{"formula": "Mg2Ga2S2Se3", "sg": "P-3m1", "case": "2D form, 1L", "xc": "TM", "remark": "doubtful: it includes the strain energy of another functional's geometry", "formation energy [eV atom⁻¹]": -1.00}
{"formula": "ZrPt5Zn4", "sg": "P4/mmm", "xc": "r²SCAN", "formation energy [eV atom⁻¹]": -0.70}
{"formula": "LaPtI", "sg": "P-3m1", "xc": "mBEEF", "remark": "doubtful: it includes the strain energy of another functional's geometry", "formation energy [eV atom⁻¹]": -1.53}
{"formula": "Cr2AuSe4", "sg": "Fd-3m", "xc": "vdW-DF-C09", "remark": "doubtful: it includes the strain energy of another functional's geometry", "formation energy [eV atom⁻¹]": -0.27}
{"formula": "V5SeS3", "sg": "Cm", "xc": "r²SCAN", "formation energy [eV atom⁻¹]": -0.98}
{"formula": "Ni6Cu5Al", "sg": "Immm", "xc": "SevenNet-0 (machine-learned potential)", "formation energy [eV atom⁻¹]": -0.13}
{"formula": "La3InGe", "sg": "Fmmm", "xc": "r²SCAN+D3(BJ)-ATM", "remark": "doubtful: it includes the strain energy of another functional's geometry", "formation energy [eV atom⁻¹]": -0.71}
{"formula": "Cd3AlGa2Bi3Te3", "sg": "Cm", "xc": "SevenNet-l3i5 (machine-learned potential)", "formation energy [eV atom⁻¹]": -0.21}
{"formula": "famatinite-type In0.25Ga0.75N", "xc": "r²SCAN", "formation energy [eV atom⁻¹]": -0.48}
{"formula": "ordered Ta1.5Nb1.5S4", "sg": "Pm", "xc": "PET-MAD-S 1.6 (machine-learned potential)", "formation energy [eV atom⁻¹]": -1.27}
{"formula": "rhombohedral perovskite lanthanum manganite", "xc": "GGA-PBEsol", "formation energy [eV atom⁻¹]": -2.69, "lab value": "LaMnO3 (Pnma): formation enthalpy -1425 kJ/mol, or -2.954 eV/atom (298.15 K, experimental standard enthalpy)"}
{"formula": "HfZr2TiO8", "sg": "Imm2", "xc": "SOGGA", "remark": "doubtful: it includes the strain energy of another functional's geometry", "formation energy [eV atom⁻¹]": -3.35}